First-principles data

## Fe$_2$GeO$_5$ in Imm2, #44
r2SCAN+U results
volume: 11.1 Å³/atom

## Bi$_2$Ta$_3$Te$_5$ (bismuth tantalum telluride) in I$\bar{4}$3m, #217
DFT-HSE06 results
calculated band gap: 0.71 eV

## 3R-CuRhO$_2$, temperature: 300, mass of: O, mass: 40.0
Boltzmann equation in the hybrid HSE06, with O's mass set to 40 results
mean lattice thermal conductivity at 300 K by the Boltzmann equation in HSE06, with one element's mass changed: 72.67 W/(m K)
lattice thermal conductivity in its best direction at 300 K by the Boltzmann equation in HSE06, with one element's mass changed: 77.15 W/(m K)
lattice thermal conductivity in its worst direction at 300 K by the Boltzmann equation in HSE06, with one element's mass changed: 63.69 W/(m K)
ratio of the best direction's lattice thermal conductivity to the worst's at 300 K by the Boltzmann equation in HSE06, with one element's mass changed: 1.21
mean lattice thermal conductivity with one isotope of each element at 300 K by the Boltzmann equation in HSE06, with one element's mass changed: 74.22 W/(m K)
mean width of the phonons, as a share of their frequency, at 300 K by the Boltzmann equation in HSE06, with one element's mass changed: 0.40 %

## Cs$_2$TiMo$_3$O$_{12}$ (cesium titanium molybdenum oxide) in P1, #1
DFT-r2SCAN results
volume: 21.0 Å³/atom

## Mo$_2$O (molybdenum oxide) in C2/m, #12
DFT-r2SCAN results
energy of formation: -0.54 eV/atom

## Ca$_2$V$_2$O$_7$ (calcium vanadium oxide) in Ima2, #46
DFT-r2SCAN results
hydrostatic piezoelectric coefficient: 3.3 pC/N
least principal strain coefficient in a field along the polar axis: -6.8 pC/N
largest piezoelectric shear coefficient: 30.1 pC/N
largest coupling of a shear thickness vibration: 11.9 %

## CdBe$_2$Te$_3$ (cadmium beryllium telluride) in Cc, #9
MPB, on r2SCAN+rVV10 with the gap of HSE06 results
shortest wavelength at which a waveguide's dispersion is anomalous: 683 nm

## Cu$_4$Ge (copper germanide) in I4/m, #87, (121) surface
DFT-r2SCAN results
surface energy: 1.16 J/m2

## Na$_2$LiTaNb$_2$O$_6$(0001) slab in P6$_3$/mmc, #194
DFT-r2SCAN results
ionization energy: 1.16 eV

## Na$_3$NbO$_4$ (sodium niobium oxide) in C2/c, #15
DFT-HSE06 results
calculated band gap: 5.68 eV

## NaBa$_6$In$_2$O$_6$ (sodium barium indium oxide) in I4/mmm, #139
DFT-r2SCAN results
volume: 22.7 Å³/atom

## PbYMn2Te8 in Pmma
r2SCAN+rVV10 results
net moment: 0.00 μB/atom

## CO2-III in Cmce
rev-vdW-DF2 results
volume: 14.8 Å³/atom
experiment: CO2 (Pa-3): volume 14.82 Å³/atom (150 K, diffraction)

## Na$_3$PtIn intermetallic in P$\bar{6}$m2, #187
DFT-r2SCAN results
mean ε2 of the transitions between bands from 800 to 2500 nm: 17.1
mean absorption of a small sphere in water from 700 to 1350 nm: 7.4 μm² per μm³
mean absorption of a small sphere in water from 400 to 700 nm: 44.2 μm² per μm³

## Ag$_2$NiO$_3$ (silver nickel oxide) in Cm, #8
DFT-r2SCAN results
net moment: 0.00 μB/atom

## 3C-SiC in F-43m
r2SCANh results
volume: 10.3 Å³/atom
experiment: volume 10.35 Å³/atom (diffraction)